Calculations on Co$_{3}$Pt(111) [Pm$\bar{3}$m] (thickness t = 6.2 Å) with r2SCAN meta-GGA yield a work function of 5.02 eV.
Calculations on a (010) surface slab of SnGeO$_{4}$ (film thickness ~7 Å, plane indexed on the ordered lattice, S replacing the outermost O atoms) with AM05 yield a work function of 5.54 eV.
Calculations on PtNiGe$_{2}$(100) [Pmn2$_{1}$] (thickness t = 7.2 Å) with DFT (PBEsol) yield a work function of 4.77 eV.
With DFT-LDA, we obtain for the (110) surface of NiSi2 [Fm-3m] (7.7 Å film) a work function of 4.81 eV. As measured, NiSi2 (Fm-3m) has a work function of 5.03 eV.
Calculations on a 2D slab of HfSTe [P3m1] (2-layer stack) with PBE+D3(BJ) (remark: doubtful) yield a work function of 4.79 eV.
Calculations on WGe$_{2}$(110) [I4/mmm] (thickness t = 4.7 Å) with DFT (PBEsol) yield a work function of 4.61 eV.
With r2SCAN meta-GGA, we obtain for RuNiAl$_{3}$(100) [I4mm] (thickness t = 9.2 Å) a work function of 4.02 eV.
With DFT (PBEsol), we obtain for a (001) film of MoFe2B4 (about 12 Å thick, with Co for the outermost Fe) a work function of 5.18 eV.
Calculations on the (11-20) surface of TiTaC2 [R-3m] (6.2 Å film) with DFT (PBE) yield a work function of 4.09 eV.
With DFT (PBE), we obtain for the (110) surface of Ti2CrN3 [I4/mmm] (6.3 Å film) a work function of 3.15 eV.
Calculations on SnSi$_{4}$C$_{2}$Ge$_{3}$(010) [Cm] (thickness t = 5.5 Å) with DFT (PBE) yield a work function of 4.78 eV.
With optB88-vdW, we obtain for PtSeTe(11$\bar{2}$0) [P3m1] (thickness t = 9.8 Å) a work function of 4.86 eV.
Calculations on In(0001) [P6$_{3}$/mmc] (thickness t = 8.3 Å) with r²SCAN+rVV10 yield a work function of 4.00 eV. In experiments on In (tetragonal, I4/mmm), the work function is 4.12 eV.
Calculations on a 2D slab of Janus PtSSe [P3m1] (3-layer stack) with DFT-LDA (remark: doubtful) yield a work function of 4.71 eV.
With r²SCAN+D3(BJ), we obtain for a (11$\bar{2}$0) surface slab of AlCu (about 10 Å thick, with tin in place of the outermost aluminum) a work function of 4.42 eV.
With DFT (PBEsol), we obtain for W$_{3}$Mo(010) [P2$_{1}$/m] (thickness t = 6.7 Å) a work function of 4.94 eV.
Calculations on the (001) surface of tetragonal WSi2 [I4/mmm] (15.6 Å film) with optB88-vdW yield a work function of 4.70 eV. Experiment gives WSi2 (I4/mmm) a work function of 4.62 eV.
With DFT (PBE), we obtain for FeCoNi(001) [P2/m] (thickness t = 12.3 Å) a work function of 4.91 eV.
Calculations on TiAl(10$\bar{1}$0) [P$\bar{3}$m1] (thickness t = 7.7 Å) with r2SCAN meta-GGA yield a work function of 3.98 eV.
With AM05, we obtain for neutral tellurium on the antimony site (site 1 of 3) in a sheet of BiSb$_{3}$Te$_{6}$ (cell size N$_{atoms}$ = 20) a work function of 4.45 eV.
Calculations on LiNiOS(11$\bar{2}$0) [R3m] (thickness t = 9.1 Å) with PBE+U yield a work function of 4.71 eV.
Calculations on a 2D slab of WMoTe$_{4}$ [Pmn2$_{1}$] (2-layer stack) with optB86b-vdW (remark: doubtful) yield a work function of 4.58 eV.
With DFT (PBE), we obtain for NbW$_{2}$Mo(010) [Imm2] (thickness t = 6.8 Å) a work function of 4.70 eV.
With vdW-DF-C09, we obtain for a 2D slab of C [R$\bar{3}$m] (1L nanosheet) (remark: doubtful) a work function of 4.55 eV. Experimentally, C (graphene, P63/mmc) has a work function of 4.34 eV (monolayer, film).